First-principles data

| Formula | Space group | System | Method | Remark | Theoretical band-gap energy [eV] | measured |
|---|---|---|---|---|---|---|
| ZnGeO2 | P4mm | at 1 GPa | HSE06@PBE | - | 2.1 | - |
| BaPbSn2O6 | I-42m | - | LDA | - | 1.1 | - |
| Ba$_{2}$NbO$_{6}$Sb | Amm2 | at 7.5 GPa | rev-vdW-DF2 | - | 0.0 | - |
| CuAl2 | I4/mmm | - | WC | - | 0.0 | CuAl2 (CuAl2 type, I4/mcm): band gap 0 eV (a metal, no gap) |
| ordered GaTe$_{0.75}$S$_{0.25}$ | P3m1 | -1% biaxial strain in the (0001) plane | PBE0@PBE | - | 1.4 | - |
| Ba$_{2}$O$_{6}$SnTi | Fm$\bar{3}$m | - | PBE | - | 2.3 | - |
| MoSe2 | - | sheet | HSE06@PBE | - | 1.9 | - |
| GeO$_{6}$Ti$_{2}$ | C2 | on the lattice of HfTi2O6 | HSE06 | - | 4.8 | - |
| O$_{8}$SiTi$_{2}$W | Pm | - | SCAN | - | 0.0 | - |
| Mo$_{3}$NbW$_{2}$ | Cmm2 | +1.5% biaxial strain in the (010) plane | r2SCAN | - | 0.0 | - |
| rock-salt LiBr | Fm-3m | at 1 GPa | PBE+D3(BJ) | - | 5.4 | LiBr (NaCl structure, Fm-3m) at ambient pressure: band gap 7.6 eV |
| O3-NaO$_{2}$Rh | R$\bar{3}$m | +1.5% biaxial strain in the (0001) plane | PBEsol | - | 1.1 | unstrained NaO2Rh (R-3m): band gap 1.8 eV (298 K, UV-vis diffuse reflectance) |
| ordered Ta$_{0.5}$Nb$_{0.5}$Co$_{3}$ | P$\bar{6}$m2 | +2.4% biaxial strain in the (0001) plane | PBE | - | 0.0 | - |
| HfPtSe4 | P2/m | - | HSE06 | - | 0.6 | - |
| wurtzite AlAs | P6$_{3}$mc | - | GW (G₀W₀@PBEsol) | - | 2.3 | AlAs (F-43m): band gap 2.16 eV (approximate) |
| zinc-blende AsGa | - | - | PBE0 | - | 1.3 | band gap 1.42 eV (zincblende, 300 K, spectroscopic ellipsometry) |
| PtNiSi2 | P21 | +3% biaxial strain in the (001) plane | PBE | - | 0.0 | - |
| N$_{8}$Si$_{3}$Zr$_{3}$ | C2 | - | HSE06@PBE | - | 2.8 | - |
| Mg$_{2}$O$_{3}$Zn | P$\bar{3}$m1 | +3% biaxial strain in the (0001) plane, other dimensions held | revTPSS | - | 2.7 | - |
| ordered Sn$_{0.5}$Ge$_{0.5}$Se$_{0.25}$S$_{0.5}$Te$_{0.25}$ | Pm | -0.8% uniaxial strain along [001] | PBE0@PBE | doubtful: the k-points may have missed a band edge, or a crossing of bands | 1.3 | - |
| Li$_{2}$O$_{6}$PbW | P4/m | on the lattice of Li2TiWO6 | HSE06 | - | 2.2 | - |
| HfO$_{9}$Sn$_{3}$Zr$_{2}$ | Cmmm | - | HSE06@PBE | - | 2.7 | - |
| orthorhombic CuSe | - | - | PBEsol | - | 0.0 | - |
| BiSb$_{3}$Se$_{4}$Te$_{2}$ | - | nanosheet, +1.6% biaxial strain in its plane | HSE06@PBE | - | 1.2 | - |
| C$_{3}$Si$_{3}$Sn$_{2}$ | Cm | +1.5% uniaxial strain along [001] | WC | - | 0.0 | - |
| GaAlN2 | P3m1 | +1% biaxial strain in the (0001) plane | PBEsol | - | 2.7 | - |
| O$_{6}$SnSr$_{2}$Zr | I4/m | -2% biaxial strain in the (110) plane | PBE | - | 3.9 | - |
| Ge$_{2}$SnTe$_{3}$ | C2/m | - | HSE06@PBE | - | 0.6 | - |
| Sb$_{2}$Te$_{3}$ | - | nanosheet, -1.5% biaxial strain in its plane | HSEsol | - | 1.0 | - |
| CuS$_{2}$Y | Pnma | on the lattice of CuSbS2 | HSE06 | - | 1.8 | - |
| Ru4GeSi3 | R3 | - | PBEsol | - | 0.2 | - |
| HfN | P6$_{3}$/mmc | on the lattice of NbN | LDA | - | 0.0 | unstrained HfN (Fm-3m): band gap 0 eV (a metal, no gap) |